Calculated properties

DFT (r2SCAN) predicts that PdZrO3 [P21] has a volume of 11.8 Å³ per atom.
r²SCAN+rVV10 gives SbB2O3F3 [P-1] a volume of 12.0 Å³ per atom.
r²SCAN+rVV10 predicts that TiSnWO7 [P21] has a volume of 11.4 Å³ per atom.
DFT (r2SCAN) predicts that PbMoO4 [P-1] has a volume of 15.2 Å³ per atom. In the lab, PbMoO4 (I41/a) shows a volume of 14.88 Å³/atom (diffraction).
r²SCAN+rVV10 predicts that NaLiCdSnS4 [Pc] has a volume of 24.4 Å³ per atom.
DFT (r2SCAN) gives RhRu2O6 [P42/mnm] a volume of 10.4 Å³ per atom.
DFT (r2SCAN) gives Ti2NbMo [Pmmm] a volume of 16.7 Å³ per atom.
DFT (r2SCAN) predicts that La5Ir3 [R-3m] has a volume of 30.8 Å³ per atom.
DFT (r2SCAN) gives Ba3Ru2P4 [P21] a volume of 26.3 Å³ per atom.
DFT (r2SCAN) predicts that CrHf3N5 [P-6m2] has a volume of 13.0 Å³ per atom.
r²SCAN+rVV10 predicts that KMn2S2 [I4/mmm] has a volume of 20.2 Å³ per atom.
r²SCAN+U predicts that TaMo2O6 [Pna21] has a volume of 11.8 Å³ per atom.
DFT (r2SCAN) gives antiperovskite Co3ZnC a volume of 10.3 Å³ per atom.
DFT (r2SCAN) gives Ti5W3In2 [P4/mmm] a volume of 17.2 Å³ per atom.
DFT (r2SCAN) predicts that ZnGeN2 [P3m1] has a volume of 11.5 Å³ per atom. Experimentally, ZnGeN2 (Pna21) has a volume of 11.40 Å³/atom (diffraction).
r²SCAN+rVV10 predicts that La2FeTe4 [Fd-3m] has a volume of 36.7 Å³ per atom.
DFT (PBEsol) predicts that Ti2Fe3Si [P63/mmc] has a volume of 12.3 Å³ per atom.
r²SCAN+rVV10 gives Tl2Cd3Te4 [Ibam] a volume of 33.4 Å³ per atom.
r²SCAN+rVV10 predicts that NiGaAlS4 [Imma] has a volume of 17.4 Å³ per atom.
r²SCAN+rVV10 predicts that CuHg3AlO5 [P-1] has a volume of 14.3 Å³ per atom.
r²SCANh gives MnRuIrBe [P4mm] a volume of 12.2 Å³ per atom.
DFT (r2SCAN) predicts that Be8SiC5 [P-4m2] has a volume of 7.2 Å³ per atom.
DFT (r2SCAN) predicts that MnCo2B4 [Immm] has a volume of 7.7 Å³ per atom.
r²SCAN+rVV10 gives SiAs2S5 [R-3m] a volume of 19.6 Å³ per atom.
r²SCAN+rVV10 gives Si3P4 [Pnma] a volume of 20.6 Å³ per atom.
DFT (r2SCAN) gives YHfNi2Si2 [P-6m2] a volume of 16.3 Å³ per atom.
r²SCAN+rVV10 predicts that TaOI2Br [C2/m] has a volume of 29.2 Å³ per atom.
LAK predicts that zinc-blende AlP has a volume of 20.8 Å³ per atom.
r²SCAN+rVV10 predicts that YMo4N5 [P4/mmm] has a volume of 11.7 Å³ per atom.
DFT (r2SCAN) gives ScCo2BeB2 [P6/mmm] a volume of 9.7 Å³ per atom.
SCAN predicts that AlPO4 [I-4] has a volume of 15.2 Å³ per atom. In experiments on it, the volume is 12.94 Å³/atom (diffraction).
DFT (r2SCAN) predicts that InTi3N5 [Cm] has a volume of 12.7 Å³ per atom.